P on the O site (P_O) (site 3 of 4) in orthorhombic HfSn₃O₈ (space group Pmmm) (1 in 16) was studied in PBE, where its total spin magnetic moment of the cell equals 0.999 μB and its maximum spin magnetic moment on a single atom equals 0.320 μB. Within PBE, the (001) facet of cubic MnTe₂ (space group Pa3̄) (12.8 Å film) is found to have an electronic density of states near the Fermi level (within about 0.2 eV) of 0.594 states/eV per atom, a spin polarization P close to the Fermi level of 4.98 % and a maximum spin magnetic moment on a single atom of 3.605 μB. The (112̄0) facet of trigonal Cd₃SeTe₂ (space group P3m1) (4.5 Å film) was studied in PET-OMAD-S (machine-learned potential), where its γ_surf equals 0.23 J m-2. The (112̄0) facet of rhombohedral PbSiC₂ (space group R3m) (5.1 Å film) was studied in MACE-MPA-0 (machine-learned potential), where its γ_surf equals 0.69 J m-2. orthorhombic GaAl₂P₃ (space group Imm2) was studied in WC (remark: doubtful: it includes the strain energy of another functional's geometry), where its formation energy per atom equals -0.53 eV/atom. Within r2SCAN, the (100) facet of orthorhombic ordered GaAs₀.₄Sb₀.₆ (space group Imm2) (4.2 Å film) is found to have a γ_surf of 0.48 J m-2. Within SevenNet-0 (machine-learned potential), monoclinic TiNb₂Co₄Al₅ (space group Pm) is found to have a G_Hill of 46.00 GPa, a Young's modulus (Voigt–Reuss–Hill average) of 125.3 GPa, a highest zone-center phonon frequency of the computed cell of 363.8 cm-1 and a mixing enthalpy with respect to Pm Ti₃Co₄Al₅ and Pm Nb₃Co₄Al₅ of 2.527 meV atom⁻¹. The (101̄0) facet of hexagonal TiWGe (space group P6̄2m) (18.2 Å film) was studied in r2SCAN (remark: doubtful: it includes the strain energy of another functional's geometry), where its γ_surf equals 2.24 J m-2. Within HSE06@PBE, the (010) facet of orthorhombic ordered Ga₀.₅Al₀.₅Sb (space group Pmc2₁) (15.0 Å film) is found to have an electron affinity of 3.73 eV. Within PET-OMat-S (machine-learned potential), Pt on the Ru site (Pt_Ru) in cubic RuGe (space group Pm3̄m) (1 in 16) is found to have a substitution energy of 0.49 eV. Within PBEsol, As on the Te site (As_Te) (site 5 of 5) in monoclinic In₃GaGeTe₅ (space group C2) (1 in 15) is found to have a substitution energy of 0.43 eV. Within PBE, the (101̄0) facet of trigonal Ti₃Ta₃Ru₄Cu₂ (space group P3̄m1) (3.8 Å film) is found to have an electronic density of states near the Fermi level (within about 0.2 eV) of 0.964 states/eV per atom. cubic HfRh₃ (space group Pm3̄m) was studied in PBE, where its mean atomic volume equals 15.3 Å³ per atom. In the lab, it shows a volume of 14.96 Å³/atom (diffraction). Within PBE, tetragonal Cs₂Li₂Br₃Cl (space group P4mm) is found to have a me* of 0.38 mₑ. Within PBEsol, Al on the Si site (Al_Si) in cubic VPtSi (space group F4̄3m) (12.5% Al) is found to have a lattice parameter a of 5.766 Å, a mean dopant–neighbour distance over the 4 closest atoms of 2.537 Å and a change in cell volume per atom of 0.364 %. Within PET-OMAD-S (machine-learned potential), Pb2SSe (space group P4/mmm) is found to have a formation energy per atom of -0.53 eV/atom.